Within LAK, WRuNi₂ (I4̄m2, tetragonal) is found to have a theoretical energy gap of 0.0 eV. Sr₃As₂ (P3̄m1, trigonal) was studied in GGA-PBEsol, where its Debye temperature ΘD from the average sound velocity equals 209.9 K. wurtzite SiGe (-1.2% (0001) biaxial strain) was studied in HSE, where its theoretical energy gap equals 1.0 eV. When Si0.5Ge0.5 (alloy, amorphous) is measured, the optical gap is 1.45 eV (film, hydrogenated a-Si,Ge:H, about 50 at.% Ge, glow discharge, Tauc plot). Ca₂Mg₃Zn (R3̄m, rhombohedral) was studied in PET-OMAD-S (machine-learned potential), where its C44 equals 17.78 GPa, its Poisson's ratio νH in the Hill approximation equals 0.255, its longitudinal sound speed in the polycrystalline material equals 4.814 km/s, its aggregate shear-wave velocity VS equals 2.760 km/s and its Debye temperature ΘD from the average sound velocity equals 311.0 K. Within r²SCAN, ZnV2O6 (Amm2) is found to have a length of lattice vector a of 5.144 angstrom, a lattice parameter b of 5.379 angstrom, a lattice parameter c of 9.646 angstrom, a density of 3.276 g/cm3, an average nearest-neighbor distance ⟨dNN⟩ of 1.746 angstrom and a shortest bond length from V to its first coordination sphere of 1.570 angstrom. In the lab, ZnV2O6 (C2) shows a density of 4350 kg/m³. Within HSE, La₂Zn₃Al (Cm, monoclinic) (at the lattice parameters of Y₂Zn₃Al) is found to have a N(E) within ~0.2 eV of EF of 0.561 states/eV per atom. Cu₂InGaS₄ (I4̄, tetragonal) (+0.75% [110] uniaxial strain) was studied in DFT-LDA, where its energy difference ΔE with respect to the unstrained lattice equals 0.308 meV per atom and its uniaxial stress (tension positive) equals 0.692 GPa. Mg₄VPAs₆ (Cm, monoclinic) was studied in r²SCAN (remark: without LO-TO splitting), where its highest optical phonon frequency at Γ equals 389 cm-1. Within BEEF-vdW, CaLiLuIn (F-43m) is found to have a bulk modulus K of 37 GPa. B2 PdAl (Pm-3m) (-1.2% biaxial strain in the (001) plane) was studied in r²SCAN, where its N(E) within ~0.2 eV of EF equals 0.299 states/eV per atom and its average vF equals 10.98 10⁵ m/s. Within HSE, Mg₂IrCuN₂ (Pmmm, orthorhombic) is found to have a cell volume per atom of 14 Å3/atom. GeSi₁₃ (R3m, rhombohedral) was studied in GGA-PBEsol, where its hole effective mass (harmonic mean over directions) equals 0.215 m_0, its G_VRH equals 60.89 GPa, its Young's modulus (Voigt–Reuss–Hill average) equals 149.7 GPa, its C11 equals 180.7 GPa and its C12 equals 52.35 GPa. TiNi2Ge (P63/mmc) was studied in GGA-PBEsol, where its cell volume per atom equals 13 Å3/atom. MoW₃Se₈ (P6̄m2, hexagonal) was studied in rVV10 (remark: without LO-TO splitting), where its highest optical phonon frequency at Γ equals 310 cm-1. Within r2SCAN+D3(BJ), BiScSb₂S₆ (R3m, rhombohedral) (remark: without LO-TO splitting) is found to have a highest optical phonon frequency at Γ of 328 cm-1. AcAgOS (P4/nmm, tetragonal) was studied in TM, where its formation energy per atom equals -2.1 eV atom⁻¹. Within GW (G0W0 from HSE06), Ag3AuSe2 (R-3c) (on the lattice of Na3AuSe2) is found to have a theoretical direct gap Eg,dir of 1.606 eV. In the lab, unstrained Ag3AuSe2 (I4132) shows a band gap of 0.9 eV (powder, diffuse reflectance). Within r²SCAN, MgLaPdSi₂ (F222, orthorhombic) is found to have a length of lattice vector a of 5.969 angstrom, a lattice parameter b of 5.976 angstrom, a lattice parameter c of 10.85 angstrom, a density of 5.594 g/cm3, an average nearest-neighbor distance ⟨dNN⟩ of 2.635 angstrom and an average distance d_avg from La to the 16 nearest atoms of 3.325 angstrom. MgSnCl₆ (R3̄, rhombohedral) was studied in r²SCAN, where its theoretical energy gap equals 2.9 eV. Sr₂AuSi (Amm2, orthorhombic) was studied in rev-vdW-DF2, where its N(E) within ~0.2 eV of EF equals 0.591 states/eV per atom and its average vF equals 3.552 10⁵ m/s. Au2CS3 (P21/m) was studied in vdW-DF2 (remark: doubtful: it relaxed to a cell whose proportions differ from the given one's by over 8%), where its cell volume per atom equals 24 Å3/atom. RbSe₃Br (R3m, rhombohedral) was studied in r²SCAN, where its cell volume per atom equals 37 Å3/atom. Within r2SCAN+rVV10, GeSiO₄ (Cmmm, orthorhombic) is found to have a cell volume per atom of 9 Å3/atom. Within GW (G0W0 from PBE), CdGa₄P₄Se (R3m, rhombohedral) is found to have a theoretical direct gap Eg,dir of 2.089 eV.